First-principles data

formula	space group	system	method	remark	result	observed
Co3Mn	No. 166	-	MACE-MPA-0 (machine-learned potential)	-	bulk modulus B 124 GPa	-
BiGa2Sr2	No. 65	+2% (001) biaxial strain	DFT (r2SCAN)	-	atomic volume 30.1 Å³/atom	-
AlGaCo	No. 131	uniaxial strain ε = +2% along [001]	TM	-	atomic volume 14.6 Å³/atom	-
Cu2Ag6In	Immm	-	r2SCAN+rVV10	doubtful: it includes the strain energy of another functional's geometry	E_f 0.06 eV atom⁻¹	-
Mg2HgS2Se	No. 160	-	vdW-DF-cx	-	m_h* (harmonic average over directions) 0.309 mₑ	-
SnAu5	No. 155	+1.5% (0001) biaxial strain	DFT (r2SCAN)	-	lattice constant a 5.207 Å; unit-cell parameter c 14.26 Å; ρ_calc 16.42 g/cc; average nearest-neighbor distance ⟨d_NN⟩ 2.921 Å; shortest bond length from Au to its first coordination sphere 2.914 Å; maximum first-shell bond length around gold 3.036 Å	unstrained SnAu5 (ζ', hcp, R32): density 17.08 g/cm³; unstrained SnAu5 (R32): a = 5.092, c = 14.333 Å (diffraction)
CdHgSTe	No. 160	+1% (0001) biaxial strain	DFT (PBEsol)	-	lowest zone-center optical phonon frequency (negative if imaginary) 24.41 1/cm	-
SnCoMg2	No. 194	-	DFT (PBEsol)	-	calculated E_gap 0.00 eV	-